Computed values

When CaTe (Fm-3m) is measured, the volume is 31.93 Å³/atom (diffraction). calcium monotelluride (CaTe) (P6_3/mmc, no. 194) was studied in r2SCAN, where its mean atomic volume equals 32.9 A^3/atom. Within HSE06+D3, Li2TiI6 (R-3) is found to have a mean atomic volume of 33.1 A^3/atom. Within r2SCAN, Y2SbTe (R3m, no. 160) is found to have a basal-plane ρλ of 18.02 10⁻¹⁶ Ω m² and a ρ × λ parallel to the c axis of 55.77 10⁻¹⁶ Ω m². scandium orthotantalate (ScTaO4) (Cmc2_1, no. 36) was studied in SevenNet-l3i5 (machine-learned potential) (remark: without LO-TO splitting), where its ω_max(Γ) equals 957 1/cm. SrZnOTe (P63mc) (+1.5% biaxial strain in the (10-10) plane, other dimensions held) was studied in r2SCAN (remark: without LO-TO splitting), where its ω_max(Γ) equals 574 1/cm. Experiment gives unstrained CoPdO2 (R-3m) a band gap of 0 eV (a metal, no gap). Within PBEsol, palladium cobalt oxide (CoPdO2) (R-3m, no. 166) (in the unit cell of RhPdO2) is found to have a computed energy gap of 0.00 eV. Within HSE06, Hf2Pd3Ag (P4mm, no. 99) is found to have a C33 of 250.0 GPa, a C44 of 67.12 GPa, a ν_H of 0.316, a polycrystalline longitudinal elastic wave velocity v_l of 4.403 km s⁻¹, a polycrystalline transverse sound velocity of 2.282 km s⁻¹ and a Debye characteristic temperature from elastic data of 294.1 K. Within SCAN+rVV10, MgSe (R3m) is found to have a mean atomic volume of 25.9 A^3/atom. Within LDA, AgBSe2 (C2/m) is found to have a density of electronic states g(E) within roughly 0.2 eV on either side of the Fermi level of 0.287 states/eV per atom. Ag2Zn2AlGaTe6 (P1, no. 1) was studied in HSE06, where its mean atomic volume equals 30.3 A^3/atom. Within CAM-B3LYP+SOC, Ba4Si2Se3S5 (P1) is found to have a computed energy gap of 6.32 eV. Within PET-MAD-S 1.6 (machine-learned potential), Zr2PdN (P63/mmc) is found to have a bulk modulus B of 153 GPa.